Computed values

Crystal, Space group, Case, Functional, Remark, Computed energy gap [eV], experiment
LaPdSn2, Cmcm, "(001) surface, 9.3 Å film", DFT (r2SCAN), -, 0.0, -
Li2N12NaNb3Sc6, "Fmm2, No. 42", -, hybrid DFT (HSE06), -, 1.8, -
Ir2MgSn2, -, "(10-10) film, film thickness ~12 Å, plane indexed on the ordered lattice, Pt replacing the outermost Ir atoms", optB86b-vdW, -, 0.0, -
Ge3Mn2Si, "Amm2, No. 38", -, DFT (LDA), not the ground state, 0.0, -
Co5GeSi4, "P4/m, No. 83", "(110) surface plane, film 13.6 angstroms in thickness", DFT (LDA), -, 0.0, -
CaMg6Zn6, "P6/mmm, No. 191", "(10-11) surface plane, film 8.4 angstroms in thickness", DFT (r2SCAN), -, 0.0, -
In2Pd6Sc3Y, "Immm, No. 71", -, optB88-vdW, -, 0.0, -
Hf2N3V, "P-3m1, No. 164", "(10-10) surface plane, film 10.8 angstroms in thickness", HSE12+SOC, doubtful, 0.2, -
tetragonal GeP, I4mm, "(110) surface, 12.5 Å film", HISS, -, 0.0, bulk GeP (C2/m): band gap 0.9 eV
Ag3AuIn8, "Pm-3m, No. 221", "(111) surface plane, film 11.4 angstroms in thickness", hybrid DFT (HSE06), -, 0.0, -
RbKAuAs, Ama2, "(110) surface, 4.9 Å film", hybrid DFT (HSE06), -, 0.6, -
GaMnNiPd, "I-4m2, No. 119", "(100) surface plane, film 9.5 angstroms in thickness", MGGAC, -, 0.0, -
Pb3Se2Te, "P2/m, No. 10", "(110) surface plane, film 11.4 angstroms in thickness", HSEsol, -, 0.9, -
H2InO5P, "P-1, No. 2", "(001) surface plane, film 13.0 angstroms in thickness", HISS, -, 6.2, -
Pb2SeSrTe2, "C2, No. 5", -, HSE12s, -, 1.6, -
CrGe, P6/mmm, "(10-10) surface, 14.3 Å film", DFT-PBEsol, -, 0.0, -
AlAsGa3P2Sb, "P1, No. 1", -, M11, -, 5.1, -
β-molybdenum digermanide, -, "(100) surface plane, film 8.2 angstroms in thickness", hybrid DFT (HSE06), -, 0.0, "bulk MoGe2 (phase not stated): band gap 0 eV (metallic, no gap)"
Cu2Ti3, "I4/mmm, No. 139", "(101) surface plane, film 12.0 angstroms in thickness", hybrid DFT (HSE06), -, 0.0, -
HfIn6Rh4Sc5, "Amm2, No. 38", -, OFR2, -, 0.0, -
Co2MgZr3, "P4/mmm, No. 123", "(101) surface plane, film 11.8 angstroms in thickness", hybrid DFT (HSE06), -, 0.0, -
Au3In3Sb, R-3, "(0001) surface, 11.2 Å film", hybrid DFT (HSE06), -, 0.0, -
GeLaNNi, "P4/nmm, No. 129", "(100) surface plane, film 7.6 angstroms in thickness", r2SCAN+rVV10, -, 0.0, -
Br4Cl2CsLiTe, "C2, No. 5", -, DFT-PBEsol, -, 2.7, -
HfPd2In, P4/mmm, "(110) surface, 4.7 Å film", hybrid DFT (HSE06), -, 0.0, "bulk HfPd2In (Heusler, Fm-3m): band gap 0 eV (a metal, no gap)"
AgZn2AlSe4, Fmm2, -, DD-RSH-CAM, -, 2.6, -
BiNbZr3, "C2/m, No. 12", "(001) surface plane, film 11.0 angstroms in thickness", HSEsol, -, 0.0, -
AsP2Ta3, "P-6m2, No. 187", "(11-20) surface plane, film 5.0 angstroms in thickness", hybrid DFT (HSE06), -, 0.0, -
AuBr3K, "C2/m, No. 12", "(100) surface plane, film 10.8 angstroms in thickness", hybrid DFT (HSE06), -, 1.2, -
RhSi2Y2, "C2/m, No. 12", -, DFT (r2SCAN), -, 0.0, -
AgS2TaO7, Cmcm, -, HSE06+D3, -, 3.7, -
Co2MgNb, "Fm-3m, No. 225", "(110) surface plane, film 8.4 angstroms in thickness", PBEsol+DMFT, -, 0.0, -